1. BaCu2Ir [R-3m, rhombohedral], in the BaNiCu2 lattice: DFT (PBEsol) compression modulus 98 GPa
2. Se5Ta2 [C2/c, monoclinic]: DFT (PBEsol) average volume per atom 23.3 Å^3/atom
3. C12H6N2O2S [P2_1/c, monoclinic]: rVV10 average volume per atom 10.7 Å^3/atom; vs experimental value: volume 10.99 Å³/atom (120 K, diffraction)
4. Mg2S5Zn3 [I-4m2, tetragonal]: DFT (PBEsol) calculated band gap E_g 2.44 eV
5. Cu3FS3Te [R3m, rhombohedral]: DFT-LDA calculated band gap E_g 0.18 eV
6. C16H4I4P4 [P-1, triclinic], under an applied pressure of 1.5 GPa: rVV10 m_e* 1.24 m₀
7. Br2Cl4Rb2S [I4/mmm, tetragonal]: HSE06 hybrid DFT compression modulus 11 GPa
8. Al5Co6Ta [Cmmm, orthorhombic]: vdW-DF2 near-Fermi-level density of states (DOS, window half-width ≈ 0.4 eV) 0.537 states/eV per atom, spin polarization ratio near the Fermi energy 27.43 %, maximum site-projected spin moment 0.440 μ_B
9. quaternary Heusler CoFeGaMn, (001) in-plane biaxial strain of -0.75%: OFR2 magnetic moment per atom 1.35 μB per atom; vs experimental value: unstrained CoFeGaMn (F-43m): saturation moment per atom 0.8 μB (5 K, SQUID magnetometry)
10. EuCu2Al [R-3m]: HSE12s calculated band gap E_g 0.00 eV
11. Ta3Co5 [Cmmm]: r2SCAN meta-GGA first-shell Ta bond distance (max.) 2.986 Å
12. AlBa3Sn2Zn [Imm2, orthorhombic]: r2SCAN meta-GGA ρ 4.932 g/cm³, average nearest-neighbour interatomic distance 3.068 Å, lattice parameter a 4.666 Å, cell length b 5.188 Å, c-axis lattice parameter 20.63 Å, average nearest-neighbor distance at the 3-coordinate Zn site 2.670 Å
13. GaMg2NiO6 [R3, rhombohedral]: DFT (PBEsol) average volume per atom 9.6 Å^3/atom
14. Ba5S6Sn [C2/m, monoclinic], (100) in-plane biaxial strain of -1.5%: r2SCAN meta-GGA strain energy E_s 3.408 meV/atom, average in-plane stress (tensile positive) -1.091 GPa
15. O3SrTi [R3c, rhombohedral]: MS-B86bl average volume per atom 12.3 Å^3/atom; vs experimental value: O3SrTi (Pm-3m): volume 11.85 Å³/atom (diffraction)
16. BiCsInK [R3m, rhombohedral]: HSE12s calculated band gap E_g 0.55 eV
17. C12H4N2Se2 [P-1, triclinic]: SG4 calculated direct band gap 0.434 eV
18. C8MoSi5W2 [R3m, rhombohedral]: PET-OMAD-S (machine-learned potential) compression modulus 219 GPa
19. C2OTi6 [P4_2/mnm, tetragonal]: r²SCAN+rVV10 near-Fermi-level density of states (DOS, window half-width ≈ 0.4 eV) 0.521 states/eV per atom
20. OS8 [Pca2_1, orthorhombic], under an applied pressure of 4 GPa: r²SCAN+D3(BJ) lattice parameter a 12.35 Å, cell length b 7.642 Å, c-axis lattice parameter 7.344 Å, ρ 2.611 g/cm³, average nearest-neighbour interatomic distance 1.886 Å, minimum distance from S to its nearest neighbors 1.483 Å; vs experimental value: OS8 (Pca21): a = 13.197, b = 7.973, c = 8.096 Å (diffraction, on the paper's own axes); OS8 (Pca21) at ambient pressure: density 2.13 g/cm³
21. MgTiO3 [Cmcm]: AM05 m_e* 1.12 m₀
22. AsGa4In3P6 [Cm, monoclinic], (100) in-plane biaxial strain of -1.5%: PET-MAD-S 1.6 (machine-learned potential) average volume per atom 22.4 Å^3/atom
23. O5Ti4 [I4/m, tetragonal], (001) in-plane biaxial strain of -1%: HSE12s average volume per atom 9.7 Å^3/atom
24. C38H22 [P21/c], at 2 GPa: r²SCAN+D4 average volume per atom 9.1 Å^3/atom; vs experimental value: C38H22 (P21/c) at ambient pressure: volume 10.64 Å³/atom (173 K, diffraction)
25. AgCu4Pt2 [R3m, rhombohedral]: DFT (PBEsol) average volume per atom 13.4 Å^3/atom
26. Yb3Ag2HgGe3 [Imm2]: HSE06 hybrid DFT (remark: doubtful: it includes the strain energy of another functional's geometry) total energy with respect to the Amm2-ordered phase 0.547 meV/atom
27. MgO16P4Sn2Zn [C2/m, monoclinic], (001) in-plane biaxial strain of +1.5%: r2SCAN meta-GGA directionally averaged hole effective mass (harmonic mean) 2.076 m₀, strain energy E_s 4.046 meV/atom, average in-plane stress (tensile positive) 4.168 GPa
28. Ti2ZnGa [P4/mmm]: PET-OMat-S (machine-learned potential) lowest zone-center optical phonon frequency (negative if imaginary) 146.5 cm⁻¹
29. NbO6Ta3 [P-1, triclinic], uniaxial [100] strain of +2.4%: PET-OMAD-S (machine-learned potential) average volume per atom 13.5 Å^3/atom
30. Au3CuLa2Sn4 [P-4m2, tetragonal]: SCAN+rVV10 (remark: doubtful: it includes the strain energy of another functional's geometry) formation energy from the elements -0.74 eV atom⁻¹
31. Ga5LaSc4 [P4/mmm, tetragonal]: DFT (PBEsol) average volume per atom 19.5 Å^3/atom
32. Br6FeNaRb2 [Immm, orthorhombic], ↑↑↓: B3LYP magnetic moment per atom 0.17 μB per atom